KSc3VP4 (space group P-43m), +2.4% biaxial strain in the (001) plane / DFT-LDA / volume per atom 26 Å³/atom
C1b NiMnSb / r²SCAN / magnetic moment per atom 1.3 μB/atom [measured: saturation moment per atom = 1.31 μB (cubic)]
Ti5AlSiC3 (space group R3m), on the lattice of Hf5AlSiC3 / vdW-DF-C09 / electronic density of states near the Fermi level (within about 0.2 eV) 0.398 states/eV per atom
In2Al8P5Sb5 (space group Cm), +1.5% uniaxial strain along [010] / PBE+D3 / electron effective mass 0.41 m0
corundum-type In2O3 (space group R-3c), +3% shear strain between [1-100] and [0001] / r²SCAN / lowest optical-branch frequency at the BZ center (negative for an imaginary mode) 126.6 1/cm / direction-averaged optical dielectric constant 4.475 / long-wavelength index of refraction (isotropic average) 2.115 [measured: unstrained In2O3 (Ia-3): refractive index = 2.05 (298 K, at photon energy near the band gap); unstrained In2O3 (bixbyite, Ia-3): electronic permittivity = 4.6]
fcc Ir (space group Fm-3m) / r²SCAN / volume per atom 14 Å³/atom [measured: volume = 14.15 Å³/atom (diffraction)]
InGa3Al2P6 (space group P-4m2) / PET-OMat-S (machine-learned potential) / volume per atom 22 Å³/atom
H2Cd2SiO5 (space group Imm2) / GGA-PBEsol / reciprocal of the direction-averaged inverse hole effective mass 2.479 m0
Mn3Ni3Sn2 (space group Amm2), +2.4% biaxial strain in the (001) plane / vdW-DF-C09 / magnetic moment per atom 1.0 μB/atom [measured: unstrained Ni1.5Mn1.5Sn (alloy, Fm-3m): saturation moment per atom = 1 μB (3 K, SQUID M(H) extrapolated from 7 T to zero field)]
titanium(IV) selenide (space group Fm-3m), at 2 GPa / HSEsol / calculated band gap 0.0 eV [measured: TiSe2 (1T, normal state (1x1x1), P-3m1) at ambient pressure: band gap = 0.07 eV (300 K, earlier equilibrium experiments)]
TaZr4Ti3Si8 (space group Pm) / MACE-MPA-0 (machine-learned potential) / compression modulus 155 GPa
HfZr4C2P3 (space group R-3m) / SevenNet-0 (machine-learned potential) / volume per atom 16 Å³/atom
tungsten(IV) oxide, 2D form / HSE06@PBE / IP 6.7 eV
TiNbO4 (space group I-4m2), +1.2% biaxial strain in the (001) plane / vdW-DF / electronic density of states near the Fermi level (within about 0.2 eV) 0.578 states/eV per atom / DOS spin polarization near E_F 71.16 % / maximum site-projected spin moment 0.462 Bohr magnetons / ΔE vs. the undeformed cell 2.897 meV/atom / average in-plane stress (tensile positive) 3.053 GPa
SnTiSSe3 (space group P3m1) / GGA-PBEsol / electronic density of states near the Fermi level (within about 0.2 eV) 0.131 states/eV per atom
Pb2Cd2SSe3 (space group Pm) / r2SCAN+rVV10 / calculated lowest direct bandgap 0.877 eV